Simulation summary

According to HSE06, PbHg4S5 (I-4m2) has a computed band gap of 0.90 eV.

At the HSE06 level, Y3GaO6 (Cmc21) ([100] axis strained uniaxially by +0.8%) shows a computed band gap of 5.42 eV. When unstrained Y3GaO6 (Cmc21) is measured, the band gap is 5.49 eV (powder, UV-visible absorption).

According to B3PW91, Cd2SnSe3S (Cm) (under uniaxial strain of +3.6% in the [001] direction, other dimensions fixed) has a computed band gap of 2.40 eV.

At the HSE06 level, BaHfAsPO8 (Cm) (under biaxial strain of +0.8% in the (100) plane) shows a computed band gap of 6.45 eV.

At the r2SCAN level, Hf6NiAs2 (P-62m) shows a computed band gap of 0.00 eV.

According to HSE06+D3(BJ), HfTi4Se10 (P-3m1) (remark: doubtful) has a computed band gap of 0.26 eV.

According to TASK, Fe2P2O7 (C2/m) (-0.5% uniaxial strain along [010]) (remark: doubtful: this method may have relaxed the cell to another structure than the given one) has a computed band gap of 0.72 eV.

At the SG4 level, Zr2SnC MAX phase (P63/mmc) shows a computed band gap of 0.00 eV.

According to HSE06, Sc5Ge3 (P63/mcm) (under biaxial strain of +3% in the (0001) plane) has a computed band gap of 0.00 eV.

At the PBEsol+DMFT level, FePSe (P21/c) shows a computed band gap of 0.22 eV.

According to HSE06, Sr4N2BrI (R-3m) has a computed band gap of 2.82 eV.

According to HSE06@PBE, a two-dimensional crystal of Ge3TeSeS4 has a computed band gap of 0.73 eV.

At the r²SCAN+D3(BJ)-ATM+SOC level, La3Pd4Ag4 (Immm) (on the lattice of La3Pd4Zn4) shows a computed band gap of 0.00 eV.

According to HSE06, TiNb2AlC2 (P63/mmc) (using the TiMo2AlC2 cell parameters) has a computed band gap of 0.00 eV.

At the HSE06 level, Sc2Pd3Ag (P4mm) (under biaxial strain of +2% in the (001) plane) shows a computed band gap of 0.00 eV.

According to r²SCANh, MgNa2SnS4 (P-42m) (on the lattice of MgAg2SnS4) has a computed band gap of 2.95 eV.